Computed values

formula	symmetry	system	functional	remark	result	lab value
hcp Ag	P63/mmc	+1.5% biaxial strain in the (0001) plane	PBE+D3(BJ)	-	calculated bandgap 0.0 eV	unstrained Ag (Fm-3m): band gap = 0 eV (a metal, no gap)
Pd3AlPb2Br2	Imm2	at 4.5 GPa	LDA	-	volume per atom 21 Å³/atom	-
ScInGaN₃	P-3m1, No. 164	-	PBE	-	orientationally averaged effective hole mass (harmonic average) 0.655 m₀; GH 96.64 GPa; VRH-averaged elastic modulus E 247.0 GPa; C11 344.2 GPa; C12 127.0 GPa	-
Ba₂BiNbO₆	P4/mmm, No. 123	at p = 7.5 GPa	PBEsol	-	electronic DOS in a window of about ±0.2 eV centered on the Fermi energy 0.140 states/eV per atom	-
hexagonal Li₃P	P6₃/mmc, No. 194	(0001)-plane biaxial strain: +2%	PBEsol	without LO-TO splitting	highest phonon wavenumber at q = 0 (without LO–TO splitting) 488 1/cm	-
In₅GaTe₄Se₂	-	atomically thin sheet, biaxial in-plane strain ε = +2%	PBE	-	calculated bandgap 1.3 eV	-
ordered Sn₀.₂₅Ge₀.₃₇₅Si₀.₃₇₅	Pm, No. 6	-	PET-OMAD-S (machine-learned potential)	-	bulk modulus K 62 GPa	-
TiSe₂	-	atomically thin sheet	PBE	-	electronic DOS in a window of about ±0.2 eV centered on the Fermi energy 0.304 states/eV per atom	-
hexagonal ZnS	-	-	WC	-	calculated lowest direct band-gap energy E_dir 1.913 eV	band gap = 3.91 eV (2H, 2 K, gap at Gamma)
Ba₃Sc₂O₆	I4/mmm, No. 139	in the Ba₃In₂O₆ lattice	PBEsol	-	effective mass of electrons 1.08 m₀	-
hexagonal NiTe	-	(0001)-plane biaxial strain: -1%	SevenNet-l3i5 (machine-learned potential)	-	volume per atom 18 Å³/atom	unstrained NiTe (P63/mmc): volume = 18.15 Å³/atom (diffraction)
NaAsF6	Fm-3m	-	PBE	-	effective mass of electrons 0.94 m₀	-
FeCoGe₂	P2₁, No. 4	-	PBEsol	-	volume per atom 12 Å³/atom	-
SrCdHf2O6	Fm-3m	-	PBE	-	calculated bandgap 0.0 eV	-
Li₂Si	R-3m, No. 166	ε = -3% along [0001], all other strain components zero	PBEsol	-	calculated bandgap 0.0 eV	-
Mg2ZrTiS6	R3	-3% uniaxial strain along [11-20]	PBE	-	average transverse strain 0.968 %	-
Pt2Mo-type VNi₂	Immm, No. 71	+1% [100] uniaxial strain	r2SCAN	-	electronic DOS in a window of about ±0.2 eV centered on the Fermi energy 0.841 states/eV per atom; mean Fermi velocity ⟨vF⟩ 3.494 10⁵ m/s; E_strained − E_unstrained 0.664 meV atom⁻¹; longitudinal stress in uniaxial tension (+) or compression (−) 1.778 GPa	-
PbSiGe₂	Cm, No. 8	-	PBEsol	-	calculated bandgap 0.0 eV	-
Nb₂TiMoO₈	Pmmm, No. 47	-	PBEsol	-	net magnetic moment μ 0.1 μB/atom	-
MgNiAsCl	P-6m2	-	PBEsol	-	volume per atom 21 Å³/atom	-
TaSe2	-	sheet, on the lattice of TaS2	LDA	-	work function φ 5.5 eV	-
MoRu₁₁	R32, No. 155	+1% [1-100] uniaxial strain	PBE	-	electronic DOS in a window of about ±0.4 eV centered on the Fermi energy 0.906 states/eV per atom; E_strained − E_unstrained 1.931 meV atom⁻¹; longitudinal stress in uniaxial tension (+) or compression (−) 4.387 GPa	-
rock-salt InN	Fm-3m	-	PBE+D3(BJ)	-	bulk modulus K 171 GPa	bulk modulus = 170 GPa (rocksalt)
Mn₂AgZn	P4/mmm, No. 123	-	revTPSS	not the ground state	calculated bandgap 0.0 eV	-